Simulation summary

Task: estimate the Stillinger-Weber (force field) result for zinc blende CdS (remark: without LO-TO splitting).
Answer: maximum zone-center phonon frequency (no LO-TO splitting) 383 cm-1
When CdS (F-43m) is measured, the highest zone-centre phonon is 246 cm⁻¹ (film, 4.1 nm, 100 K, in situ resonant Raman).

Q: What does MACE-MPA-0 (machine-learned potential) give for AuMn2NiO4 (space group Pmmm) (remark: without LO-TO splitting)?
A: The maximum zone-center phonon frequency (no LO-TO splitting) is 532 cm-1.

Q: What does r2SCAN give for Zn4TeSe3 (space group P-43m) (remark: without LO-TO splitting)?
A: The maximum zone-center phonon frequency (no LO-TO splitting) is 201 cm-1.

Task: estimate the PET-MAD-S 1.6 (machine-learned potential) result for Ag6ZnIn (space group P4/mmm) (remark: without LO-TO splitting).
Answer: maximum zone-center phonon frequency (no LO-TO splitting) 157 cm-1

Q: What does LDA give for CdCl2-type NiCl$_2$ (-2% biaxial strain in the (0001) plane) (remark: without LO-TO splitting)?
A: The maximum zone-center phonon frequency (no LO-TO splitting) is 283 cm-1.

Task: estimate the LDA result for TiSi (space group Cmmm) (remark: without LO-TO splitting).
Answer: maximum zone-center phonon frequency (no LO-TO splitting) 370 cm-1

Q: What does PBE+D3(BJ) give for Ga2TeSe (space group R3m) (-2% biaxial strain in the (0001) plane) (remark: without LO-TO splitting)?
A: The maximum zone-center phonon frequency (no LO-TO splitting) is 295 cm-1.

Task: estimate the MACE-MPA-0 (machine-learned potential) result for Pb2GaNbO6 (space group Amm2) (remark: without LO-TO splitting).
Answer: maximum zone-center phonon frequency (no LO-TO splitting) 657 cm-1